scandium gallium oxide Sc3GaO6 (space group R3, rhombohedral)
functional: LDA
density: 4.620 g/cm³
mean distance to the nearest neighbour: 1.993 Å
lattice constant a: 5.200 Å
lattice constant c: 13.84 Å
mean distance from the Sc site to its 6 nearest neighbours: 2.101 Å

double perovskite barium ferromolybdate
functional: LAK
net moment: 0.40 μB per atom
experiment: saturation moment per atom 0.37 μB (polycrystal, 8 K, SQUID magnetometry)